Calculated properties

cubic perovskite BZO, +2.4% uniaxial strain along [001] | MACE-MPA-0 (machine-learned potential) | cell volume per atom 15.6 Å³/atom; vs experiment: unstrained BaZrO3 (Pm-3m): volume 14.73 Å³/atom (diffraction)
MnP-type palladium monogermanide (Pnma) | PBE | cell volume per atom 16.5 Å³/atom; vs experiment: volume 15.75 Å³/atom (diffraction)
B2 MgAu (Pm-3m), +3% biaxial strain in the (111) plane, other dimensions held | PET-OMat-S (machine-learned potential) | strain energy Es 17.93 meV atom⁻¹ | average in-plane stress (tensile positive) 4.896 GPa
ScAlN2 (R-3m), +1% uniaxial strain along [11-20] | rSCAN | hole effective mass (harmonic mean over directions) 0.477 m_0 | strain energy Es 1.156 meV atom⁻¹ | stress along the uniaxial loading direction (positive for tension) 3.984 GPa
monoclinic barium bismuthate (C2/m), +4.5% shear strain between [010] and [001] | PBEsol (remark: doubtful) | density of states within about 0.2 eV of the Fermi energy 0.040 states/eV per atom
VTi3Si2Ge2 (Pm), -2.4% biaxial strain in the (010) plane | r2SCAN | cell volume per atom 14.5 Å³/atom
VW4Si10 (I4/mmm), +2% biaxial strain in the (100) plane | PBE | unit cell dimension c 40.08 Å | ρ 8.510 g cm⁻³ | nearest-neighbor distance averaged over all atoms 2.616 Å | smallest first-neighbour distance of silicon 2.533 Å | maximum distance from Si to its first-shell neighbors 2.735 Å | strain perpendicular to the (100) plane -1.258 %
TiMoN2 (P3m1), -1% biaxial strain in the (0001) plane | PBE | a 2.847 Å | unit cell dimension c 11.17 Å | ρ 7.276 g cm⁻³ | nearest-neighbor distance averaged over all atoms 2.137 Å | smallest first-neighbour distance of titanium 2.115 Å | maximum distance from Ti to its first-shell neighbors 2.172 Å
Al3P2As (P3m1) | WC | effective mass of electrons 0.31 m_0
Cd2InAl3O8 (Cm), +4.5% biaxial strain in the (001) plane | MACE-MPA-0 (machine-learned potential) | cell volume per atom 12.3 Å³/atom
Hg2Zn6S7Se (P3m1), +1% biaxial strain in the (11-20) plane | PBE | effective mass of electrons 0.11 m_0
CsCl-type IrAl, at 7.5 GPa | SCAN | density of states within about 0.2 eV of the Fermi energy 0.199 states/eV per atom | mean carrier speed at the Fermi energy 4.884 10⁵ m/s
Ga2TeSe (R3m) | PBEsol+D3 | cell volume per atom 26.5 Å³/atom
Ta3C2Si (P6_3/mmc), -1.5% biaxial strain in the (0001) plane | r²SCAN+SOC | calculated energy gap 0.00 eV
MnFe2PtNi8 (Pmm2) | PBEsol | cell volume per atom 11.1 Å³/atom
Cu2PbSnTe5 (P3m1) | rev-vdW-DF2 | formation enthalpy -0.08 eV atom⁻¹